Calculated properties

- AsGaS₂Te (Imm2), on the lattice of SbGaS2Te: PBE0 theoretical band gap 1.10 eV
- SrSbP (P4/nmm), +0.8% biaxial strain in the (001) plane: PET-MAD-S 1.6 (machine-learned potential) atomic volume 29.3 Å³ per atom
- Ba2YNbO6 (Fm-3m), +1.5% biaxial strain in the (110) plane: SevenNet-0 (machine-learned potential) atomic volume 16.0 Å³ per atom [experimental value: unstrained Ba2YNbO6 (Fm-3m): volume 14.99 Å³/atom (diffraction)]
- CdHgSe₂ (P3m1), +1% biaxial strain in the (0001) plane: HSE06 theoretical band gap 0.57 eV
- Zn₃InAlO₆ (R3m): r²SCAN+D3(BJ) atomic volume 11.3 Å³ per atom
- BiSb₃Se₃Te₃ (R3m), at 4.5 GPa: r²SCAN+D3(BJ) atomic volume 27.5 Å³ per atom
- TaSn₂ReS₈ (P2/m): LDA (remark: doubtful: it includes the strain energy of another functional's geometry) formation energy from the elements -0.60 eV per atom
- CoNiBr₄, two-dimensional crystal, +1.5% biaxial strain in its plane: LDA work function Φ 5.81 eV
- InGa3As4 (Amm2): PBE a-axis lattice constant 4.138 angstrom, b lattice parameter 8.294 angstrom, lattice parameter c 11.74 angstrom, density ρ 5.141 g cm⁻³, mean distance to the closest neighbouring atom 2.512 angstrom
- TiVMn2B2 (Fmm2): SevenNet-l3i5 (machine-learned potential) atomic volume 9.9 Å³ per atom
- Sr₃MgO₄ (P4/mmm): r2SCAN atomic volume 15.6 Å³ per atom
- MoRuSi (F-43m): PBE density ρ 7.642 g cm⁻³, mean distance to the closest neighbouring atom 2.514 angstrom, a-axis lattice constant 5.805 angstrom, average nearest-neighbor distance at the 8-coordinate Ru site 2.514 angstrom